* Rh15MnCo8S32 [R-3m]: r2SCAN bulk elastic modulus 102 GPa
* tantalum monoxide [Pm-3m]: r2SCAN bulk elastic modulus 284 GPa
* CaSi7N10 [Pc]: r2SCAN bulk elastic modulus 165 GPa
* TlCuSO5H [P2_1/m]: r2SCAN+U+rVV10 bulk elastic modulus 46 GPa
* calcium nitride [Ia-3]: r2SCAN bulk elastic modulus 73 GPa
* Ho3P2Se [P-3m1]: r2SCAN bulk elastic modulus 91 GPa
* NiHg4Ag8Ge3O16 [P1]: r2SCAN bulk elastic modulus 71 GPa
* Bi7Ga16WS32 [I4]: r2SCAN bulk elastic modulus 26 GPa
* CuBa16Ge15Si16 [R3]: r2SCAN bulk elastic modulus 52 GPa
* Ag2BeSnS4 [I-4]: r2SCAN+rVV10 bulk elastic modulus 69 GPa
* Li2Gd2Sb2Se9 [Pbam]: r2SCAN+rVV10 bulk elastic modulus 35 GPa
* CoSnB2O6 [R-3]: r2SCAN+U bulk elastic modulus 169 GPa
* Pt2CoFe [P4/mmm]: r2SCAN bulk elastic modulus 223 GPa
* Ta2InSe2S2 [Imm2]: r2SCAN bulk elastic modulus 49 GPa
* SrP [P-62m]: r2SCAN bulk elastic modulus 48 GPa
* BiAu [P6_3/mmc]: r2SCAN+rVV10 bulk elastic modulus 91 GPa
* Bi4SnNa5 [P4/mmm]: r2SCAN+rVV10 bulk elastic modulus 34 GPa
* Bi4Au3La3 [I-43d]: r2SCAN bulk elastic modulus 70 GPa
* LiHg12 [Im-3]: r2SCAN+rVV10 bulk elastic modulus 30 GPa
* Ti2NbSn [Cmcm]: r2SCAN bulk elastic modulus 137 GPa
* Sc3AuO6 [P-1]: r2SCAN+rVV10 bulk elastic modulus 186 GPa
* ZnCu2 [P-3m1]: r2SCAN+D4 bulk elastic modulus 147 GPa
* Sc5SbSe4 [Immm]: r2SCAN+rVV10 bulk elastic modulus 86 GPa
* Fe9ZrHf2 [R-3m]: r2SCAN bulk elastic modulus 159 GPa
* Sc7Hg2Te2 [Imm2]: r2SCAN+rVV10 bulk elastic modulus 74 GPa
* Cr2MnLi3O6 [P-1]: r2SCAN bulk elastic modulus 127 GPa
* Co3Si [P6_3/mmc]: r2SCAN bulk elastic modulus 216 GPa
* δ′-NbN [P63/mmc]: r2SCAN bulk elastic modulus 334 GPa; vs experiment: NbN (hexagonal epsilon-NbN, P63/mmc): bulk modulus = 373.3 GPa (ceramic, 300 K, ultrasonic interferometry)
* CuRb2F5 [P4/mmm]: r2SCAN bulk elastic modulus 29 GPa
* Ti4SiN3 [P6_3/mmc]: r2SCAN+rVV10 bulk elastic modulus 236 GPa
* cubic Sc2O3 [Ia-3]: r2SCAN bulk elastic modulus 182 GPa; vs experiment: bulk modulus = 189 GPa (powder, equation of state)
* Zr5BN4 [R-3m]: r2SCAN bulk elastic modulus 237 GPa